Experimentally, Rb3Sb2Br9 (P-3m1) has a volume of 37.89 Å³/atom (diffraction). DFT (LDA) gives Rb3Sb2Br9 [P-3m1] a volume of 33.1 Å³/atom. r2SCAN+rVV10 gives Ir<sub>3</sub>La [R-3m] a volume of 18.3 Å³/atom. revPBE gives Rh<sub>2</sub>GdSi<sub>2</sub> [I4/mmm] a volume of 16.9 Å³/atom. In experiments on ZnDyCsTe3 (Cmcm), the volume is 35.46 Å³/atom (153 K, diffraction). BLYP gives ZnDyCsTe<sub>3</sub> [Cmcm] a volume of 40.9 Å³/atom. Measurements on Pt3Li2B (P4332) find a volume of 12.84 Å³/atom (diffraction). MS2 predicts that Pt<sub>3</sub>Li<sub>2</sub>B [P4<sub>3</sub>32] has a volume of 12.8 Å³/atom. In the lab, In2O3 (Ia-3) shows a volume of 12.94 Å³/atom (diffraction). rVV10 predicts that bixbyite In<sub>2</sub>O<sub>3</sub> [Ia-3] has a volume of 13.8 Å³/atom. In experiments on Sr2MgSi2O7 (P-421m), the volume is 13.81 Å³/atom (293 K, diffraction). SCAN gives Sr-åkermanite (Sr2MgSi2O7) [P-421m] a volume of 13.7 Å³/atom. In the lab, NiCO3 (R-3c) shows a volume of 9.05 Å³/atom (diffraction). revPBE gives calcite-type NiCO<sub>3</sub> a volume of 9.6 Å³/atom. When Sr2(VO)3(SeO3)5 (Pnma) is measured, the volume is 14.57 Å³/atom (293 K, diffraction). DFT (PBE) predicts that Sr2(VO)3(SeO3)5 [Pnma] has a volume of 15.3 Å³/atom. Experimentally, PtSe2 (P-3m1) has a volume of 20.18 Å³/atom (diffraction). BEEF-vdW gives PtSe<sub>2</sub> [P-3m1] a volume of 24.6 Å³/atom. When GeS (Pnma) is measured, the volume is 20.54 Å³/atom (diffraction). PET-MAD (a learned potential that was trained on r2SCAN), at its own relaxed structure and not DFT's predicts that orthorhombic GeS [Pnma] has a volume of 22.0 Å³/atom. DFT (r2SCAN) gives 1T-ZrS<sub>2</sub> a volume of 24.0 Å³/atom. Experiment gives NbI5 (P-1) a volume of 37.95 Å³/atom (diffraction). revPBE+D3 gives NbI<sub>5</sub> [P-1] a volume of 36.1 Å³/atom. Experimentally, WOCl4 (I4) has a volume of 23.94 Å³/atom (diffraction). DFT (PBEsol) predicts that WOCl<sub>4</sub> [I4] has a volume of 25.2 Å³/atom. Experiment gives Mn3Si (Fm-3m) a volume of 11.67 Å³/atom (diffraction). DFT (PBE) gives D03 Mn<sub>3</sub>Si a volume of 11.2 Å³/atom. r2SCAN+D3 gives MnPSe<sub>3</sub> [R-3] (remark: D3 may have made this false) a volume of 23.2 Å³/atom. r2SCAN0 predicts that EuRu4Sb12 [Im-3] has a volume of 23.3 Å³/atom. In the lab, SnVRh2 (I4/mmm) shows a volume of 15.04 Å³/atom (diffraction). vdW-DF2 gives SnVRh<sub>2</sub> [I4/mmm] a volume of 16.7 Å³/atom. Measurements on Tl2O (R-3m) find a volume of 22.51 Å³/atom (diffraction). DFT (PBEsol) predicts that Tl<sub>2</sub>O [R-3m] has a volume of 22.4 Å³/atom. In experiments on CaMg2 (P63/mmc), the volume is 28.74 Å³/atom (293 K, diffraction). BLYP predicts that CaMg2 [P63/mmc] has a volume of 28.7 Å³/atom. When Na2B8O13 (P21/c) is measured, the volume is 10.47 Å³/atom (diffraction). RPBE gives Na<sub>2</sub>B<sub>8</sub>O<sub>13</sub> [P2<sub>1</sub>/c] (remark: it relaxed far from the starting structure) a volume of 11.9 Å³/atom. Measurements on Cs2SO4 (Pnma) find a volume of 20.13 Å³/atom (diffraction). revTPSS gives orthorhombic Cs<sub>2</sub>SO<sub>4</sub> a volume of 20.9 Å³/atom. In the lab, RhGd (Pm-3m) shows a volume of 20.27 Å³/atom (diffraction). vdW-DF2 gives CsCl-type RhGd a volume of 22.5 Å³/atom. In experiments on Sn7Ru3 (Im-3m), the volume is 20.46 Å³/atom (293 K, diffraction). BLYP gives Sn<sub>7</sub>Ru<sub>3</sub> [Im-3m] a volume of 22.7 Å³/atom. Measurements on Ni2Ti4O (Fd-3m) find a volume of 12.98 Å³/atom (diffraction). BLYP gives η-carbide-type Ni<sub>2</sub>Ti<sub>4</sub>O a volume of 13.4 Å³/atom. When Ag5CsTe3 (P42/mnm) is measured, the volume is 27.51 Å³/atom (diffraction). r2SCAN+D4 gives Ag<sub>5</sub>CsTe<sub>3</sub> [P4<sub>2</sub>/mnm] a volume of 27.3 Å³/atom. When Pt2Ho (Fd-3m) is measured, the volume is 18.23 Å³/atom (diffraction). HSE06+D3 predicts that cubic Laves phase Pt<sub>2</sub>Ho has a volume of 17.5 Å³/atom. When TbB4 (P4/mbm) is measured, the volume is 10.25 Å³/atom (diffraction). vdW-DF3-opt2 predicts that TbB<sub>4</sub> [P4/mbm] has a volume of 10.1 Å³/atom. HSEsol gives LiSn2As2 [R-3m] a volume of 23.0 Å³/atom. As measured, CdSmCsSe3 (Cmcm) has a volume of 31.66 Å³/atom (153 K, diffraction). HSE06+D3 predicts that CdSmCsSe<sub>3</sub> [Cmcm] has a volume of 30.5 Å³/atom. BEEF-vdW predicts that Fe<sub>2</sub>Ta [P6<sub>3</sub>/mmc] has a volume of 13.2 Å³/atom. Measurements on MoAg2O4 (Fd-3m) find a volume of 14.45 Å³/atom (298 K, diffraction). AM05 predicts that β-MoAg<sub>2</sub>O<sub>4</sub> has a volume of 14.2 Å³/atom.